Simulation summary

Compound & Symmetry & Case & Method & Remark & Result & lab value \\
\hline
monoclinic CoPdSi$_2$ & P2$_1$ & (001) slab, 13.8 Å thick & GGA-PBEsol & - & D(E$_F$) 0.393 states/eV per atom & - \\
tetragonal AlI$_2$Ti$_5$ & I4/mmm & ultrathin sheet, number of layers: 1 & optB88-vdW & - & electron work function 3.80 eV & - \\
hexagonal AgSiY & P-62m & - & GGA-PBEsol & - & heat of formation -0.69 eV atom⁻¹ & - \\
cubic Co$_2$Zr & Fd-3m & neutral V$_{Co}$, in the zirconium-rich limit, using a cell of 24 atoms & SevenNet-l3i5 (machine-learned potential) & - & E$_{form}$ 1.47 eV & - \\
monoclinic S$_3$SeSn$_2$ & C2/m & ultrathin sheet, number of layers: 1 & r²SCAN+D3(BJ) & doubtful & electron affinity χ 5.29 eV & - \\
orthorhombic NiGe & Pnma & (010) surface, 6.9 Å film & GGA-PBEsol & - & near-Fermi-level density of states (DOS, window half-width ≈ 0.4 eV) 0.521 states/eV per atom & - \\
PdAu & P4/nmm & - & r²SCAN & doubtful & near-Fermi-level density of states (DOS, window half-width ≈ 0.2 eV) 0.744 states/eV per atom & - \\
cubic Na$_3$Sb & - & - & r²SCAN & - & V/N 25.8 Å^3/atom & Na3Sb (P63/mmc): volume 29.48 Å³/atom (diffraction) \\
wurtzite CdSe & P63mc & (11-20) surface, 6.5 Å film & GGA-PBEsol & - & mean NN distance 2.589 Å; vertical distance between the film's topmost and bottommost nuclei 4.633 Å; smallest interatomic separation 2.565 Å & - \\
rhombohedral Al$_2$As$_5$GaIn$_2$ & R3m & - & GGA-PBEsol & without LO-TO splitting & ω$_{max}$(Γ) 366 cm^-1 & - \\
tetragonal FeS & P4/nmm & ultrathin sheet, 2 monolayers & rev-vdW-DF2 & doubtful & near-Fermi-level density of states (DOS, window half-width ≈ 0.2 eV) 0.521 states/eV per atom & - \\
monoclinic HfSe$_4$Ta & C2/m & - & PBE+D3(BJ) & - & unit-cell parameter a 13.65 Å; unit-cell edge length b 3.559 Å; lattice constant c 6.196 Å; mass per unit volume 8.345 g/cm³; mean NN distance 2.613 Å; conventional-cell β 116.8 ° & - \\
tetragonal AuNa$_2$ & I4/mcm & (101) slab, 6.6 Å thick & SevenNet-l3i5 (machine-learned potential) & - & surface energy γ 0.17 J m-2 & - \\
monoclinic Ge$_5$N$_8$Si & Pm & neutral V$_{N}$ (site 7 of 8), vs. pure elements, 28 atoms/cell & LDA & doubtful: it includes the strain energy of another functional's geometry & E$_{form}$ 5.07 eV & - \\
orthorhombic GePdPtSi & Pmn2$_1$ & - & MACE-MPA-0 (machine-learned potential) & - & V/N 15.8 Å^3/atom & - \\
ReWS$_{4}$ & Cm, no. 8 & two-dimensional structure, 2L & LDA & - & near-Fermi-level density of states (DOS, window half-width ≈ 0.2 eV) 0.445 states/eV per atom & - \\